DFT results

compound; symmetry; case; method; remark; result; measured
Ba2LaNbO6; C2/m; -3.6% biaxial strain in (001), no Poisson relaxation; DFT-r2SCAN; without LO-TO splitting; maximum zone-center phonon frequency (no LO-TO splitting) 820 1/cm; -
PtCoOSe; R3m; ε_[1-100] = +1.5%, uniaxial; optB88-vdW; -; "avg. Fermi velocity vF 3.211 10⁵ m/s; E(ε) − E(0) 0.989 meV/atom; applied uniaxial stress (σ > 0 for tension) 1.658 GPa"; -
Mn3NiN; P-4m2; -; DFT-PBEsol; -; volume 10.5 A^3/atom; Mn3NiN (Pm-3m): volume = 11.74 Å³/atom (diffraction)
BiSbSeTe2; -; nanosheet, uniaxial strain of +4.5% in the sheet plane, transverse to the shortest primitive vector; PBE0@PBE; -; theoretical VBM–CBM gap 1.35 eV; -
Cd5Se3Te2; Imm2; +3.38% shear deformation between [100] and [001]; PET-OMat-S+D3(BJ) (machine-learned potential); -; "E(ε) − E(0) 2.248 meV/atom; stress in shear 0.682 GPa"; -
anatase (titania); -; (100) biaxial strain, ε = -2%; DFT-r2SCAN; without LO-TO splitting; maximum zone-center phonon frequency (no LO-TO splitting) 672 1/cm; unstrained TiO2 (anatase, I41/amd): highest zone-centre phonon = 639 cm⁻¹ (powder, Raman)
zirconium titanate (ZrTiO4); P-4m2; 12 GPa; GW (G0W0 from PBE); -; theoretical VBM–CBM gap 3.92 eV; ZrTiO4 (alloy, Pbcn) at ambient pressure: band gap = 3.65 eV (diffuse reflectance at room temperature)
Gd3Ir7Au2; R-3m; -; PBE+U; -; volume 18.6 A^3/atom; -
calcium carbodiimide (CaCN2); R-3m; ε_[11-20] = -1.2%, uniaxial; DFT-PBE; -; CBM effective mass 0.62 m_0; -
GaIn3N4; P3m1; +5.4% shear deformation between [11-20] and [0001]; PET-MAD-S 1.6 (machine-learned potential); -; "E(ε) − E(0) 7.056 meV/atom; stress in shear 2.864 GPa"; -
YLuO3; P63/mmc; -; DFT-PBEsol; -; E_form -3.59 eV per atom; -
La4Y2O9; R3; (0001) biaxial strain, ε = +1%; DFT-PBEsol; doubtful; hole effective mass (harmonic mean over directions) 2.785 m_0; -